Simulation summary

Si₂GeC [#8] (under 4 GPa) was studied in PBEsol, where its lattice constant a equals 12.45 Å, its lattice constant b equals 3.387 Å, its lattice constant c equals 6.095 Å, its density equals 4.016 g/cm³, its mean distance to the nearest neighbour equals 2.018 Å and its shortest distance from Ge to its first shell of neighbours equals 2.265 Å. LiFeS2O8 [C2/m] (at 2 GPa) was studied in PBE, where its largest spin moment on one atom equals 3.955 μB. In experiments on LiFeS2O8 (P21/c) at ambient pressure, the ordered moment is 4.33 μB (for Fe, 1.85 K, neutron powder diffraction). Within PBE0@PBE, ordered Cd₀.₂₅Zn₀.₇₅O [#38] (in the unit cell of MgZn₃O₄) is found to have a calculated band gap of 2.75 eV. Experimentally, Cd0.25Zn0.75O (alloy, P63mc) has a band gap of 2.46 eV (film, near-band-edge luminescence). Ga₂AlP₂As [#156] was studied in r2SCAN, where its calculated smallest direct gap equals 1.751 eV. Within PET-MAD-S 1.6 (machine-learned potential), Sr₂CaF₆ [#71] is found to have a volume of 15.3 Å³/atom. Within PBE, TaGa3 [I4/mmm] (on the lattice of TaAl3) is found to have a calculated band gap of 0.00 eV. SrCaTi2O6 [Cmcm] (+2% biaxial strain in the (001) plane, other dimensions held) was studied in PBEsol (remark: doubtful), where its hole mass (harmonic mean over directions) equals 1.677 m_e. Within PBE, Ni₃Ag₃GaBi [#25] (under 5 GPa) is found to have a density of states within about 0.2 eV of the Fermi level of 0.557 states/eV per atom.